Computed values

- Cs2HfF6 in P-3m1: GLLB-SC calculated band gap 12.09 eV
- SnGe3 in P-4m2, +1% biaxial strain in the (100) plane: PET-OMAD-S (machine-learned potential) (remark: without LO-TO splitting) top optical phonon 253 cm⁻¹
- AgBiMn<sub>2</sub>O<sub>6</sub> in Cmmm: r²SCAN largest spin moment on one atom 3.210 μB
- rock-salt TiC in Fm-3m: GGA-PBE volume 10.2 Å³ per atom [lab value: volume = 10.13 Å³/atom (diffraction)]
- ZrSSe in P3m1: GW (G0W0@PBEsol) calculated smallest direct gap 2.054 eV
- 2H-WTe<sub>2</sub>: optB88-vdW lowest optical phonon at the zone centre (negative if imaginary) 21.98 cm⁻¹
- WTiMo₂S₈ in P6̄m2: rev-vdW-DF2 lattice constant a 3.202 Å, lattice constant c 24.49 Å, density 5.195 g/cm³, mean distance to the nearest neighbour 2.415 Å
- TiSi in Cmmm, -1.2% equibiaxial strain in (100): GGA-PBE volume 14.5 Å³ per atom
- ordered Zr<sub>0.5</sub>Ti<sub>0.5</sub>O<sub>2</sub> in Cmmm, biaxially strained by +1.6% in the (100) plane, cell otherwise fixed: PET-OMAD-S (machine-learned potential) (remark: without LO-TO splitting) top optical phonon 740 cm⁻¹ [lab value: unstrained Zr0.5Ti0.5O2 (alloy, Pbcn): highest zone-centre phonon = 799 cm⁻¹ (Raman spectroscopy)]
- ordered Ta<sub>0.25</sub>Nb<sub>0.75</sub>Co<sub>2</sub> in R3m: PET-OMat-S (machine-learned potential) (remark: without LO-TO splitting) top optical phonon 356 cm⁻¹
- rutile GeO<sub>2</sub> in P4<sub>2</sub>/mnm, relaxed from the Pnnm structure: DFT-LDA energy relative to the rutile structure 0.000 meV/atom
- Sr3SnTi2O9 in P4/mmm: SevenNet-l3i5 (machine-learned potential) lowest optical phonon at the zone centre (negative if imaginary) -178.4 cm⁻¹
- MgGaAlSe<sub>4</sub> in I-4, at 2 GPa: r²SCAN lattice constant a 5.663 Å, lattice constant c 10.66 Å, density 4.243 g/cm³, mean distance to the nearest neighbour 2.410 Å, shortest distance from Ga to its first shell of neighbours 2.405 Å, longest distance from Ga to its first shell of neighbours 2.405 Å
- ordered Mg<sub>0.5</sub>Zn<sub>0.5</sub>Te<sub>0.25</sub>Se<sub>0.75</sub> in Fmm2, biaxially strained by +1.5% in the (001) plane, cell otherwise fixed: GGA-PBE hole mass (harmonic mean over directions) 0.342 m_e, energy relative to the unstrained cell 3.478 meV/atom, mean in-plane stress, positive in tension 1.422 GPa
- Mn<sub>2</sub>PtPd<sub>3</sub>Ni<sub>6</sub> in Pmm2: GGA-PBE net moment 1.04 μB per atom
- CSi<sub>2</sub>O<sub>6</sub> in C222: GGA-PBE (remark: without LO-TO splitting) top optical phonon 1238 cm⁻¹